DFT results

1. platinum cobalt silicide PtCoSi4 (R-3m): rSCAN (remark: doubtful: it includes the strain energy of another functional's geometry) E_f -0.40 eV per atom
2. NbHfSe2Te2 (C2/m): rev-vdW-DF2 E_f -0.84 eV per atom
3. tin vanadium rhenium sulfide Sn2VReS8 (Imm2): rVV10 E_f -0.42 eV per atom
4. tungsten tin carbide WSn4C5 (P3m1): DFT-LDA (remark: doubtful: it includes the strain energy of another functional's geometry) E_f 0.86 eV per atom
5. intermetallic Ru3Rh3Al2 (Pmmm): MACE-MPA-0 (machine-learned potential) E_f -0.23 eV per atom
6. Cu2RhBr6 (R-3): rVV10 E_f -0.61 eV per atom
7. Ga2LiPSe2 (I-4m2): DFT-LDA E_f -0.71 eV per atom
8. CuTiSiP (P4/nmm): MS2 (remark: doubtful: it includes the strain energy of another functional's geometry) E_f -0.53 eV per atom
9. Zn2Sn2SeTe3 (R-3m): r²SCAN E_f -0.26 eV per atom
10. yttrium lanthanum oxide YLa3O6 (R-3): HSE E_f -3.56 eV per atom
11. CdRb2GeSe4 (C2): r²SCAN E_f -0.90 eV per atom
12. NiB2SiO6 (R-3): GGA-PBEsol E_f -2.19 eV per atom
13. intermetallic Co2NiGa3 (P4/mmm): LAK (remark: doubtful: it includes the strain energy of another functional's geometry) E_f -0.10 eV per atom
14. intermetallic Pd7AuAl8 (Cm): r²SCAN E_f -0.70 eV per atom
15. vanadium titanium hafnium nitride V2Ti3Hf2N7 (R3m): PET-OMat-S (machine-learned potential) E_f -1.54 eV per atom
16. barium mercury phosphide BaHg2P2 (P-3m1): r²SCAN E_f -0.47 eV per atom
17. Mg5Mn2Se3Te4 (R3m): r²SCAN E_f -1.07 eV per atom
18. intermetallic Mg4Zr4CuPd7 (Cm): HSE E_f -0.69 eV per atom
19. TiCu4Al3 (P4/mmm): PET-OMat-S (machine-learned potential) (remark: doubtful: it relaxed to a cell whose proportions differ from the given one's by over 8%) E_f -0.20 eV per atom
20. C2H4N2O2 (P2_1/c): rVV10 E_f -0.48 eV per atom; vs expt.: formation enthalpy -331 kJ/mol (from enthalpy of combustion)
21. Ti4MoRh3 (P4/mmm): DFT-LDA (remark: doubtful: it includes the strain energy of another functional's geometry) E_f -0.63 eV per atom
22. Pd3Pt3Ge8 (P2/m): r²SCAN E_f -0.31 eV per atom
23. C10H12N2O8S2 (P-1): MS2 (remark: doubtful: it includes the strain energy of another functional's geometry) E_f -0.41 eV per atom
24. strontium platinum boride SrPt2B2 (Fddd): PET-OMat-S (machine-learned potential) E_f -0.50 eV per atom
25. C4H6N2Se3 (P2_1/c): r²SCAN+D4 (remark: doubtful: it includes the strain energy of another functional's geometry) E_f 0.09 eV per atom
26. lutetium titanium tin nitride Lu3TiSn2N2 (P3m1): r²SCAN+SOC E_f -1.24 eV per atom
27. InCo2AsP (Fmm2): AM05 (remark: doubtful: it includes the strain energy of another functional's geometry) E_f -0.22 eV per atom
28. Al6InAs3Sb4 (R3m): r²SCAN E_f -0.34 eV per atom
29. zirconium nickel silicide Zr2Ni3Si4 (P-3m1): RPA@r²SCAN E_f -0.33 eV per atom
30. zirconium indium germanide Zr2InGe (P4/mmm): GGA-PBEsol E_f -0.52 eV per atom
31. ScPt5Ga2 (I4/mmm): r²SCAN E_f -0.89 eV per atom
32. C4H9NO4S (Pc): r²SCAN+D3(BJ) E_f -0.65 eV per atom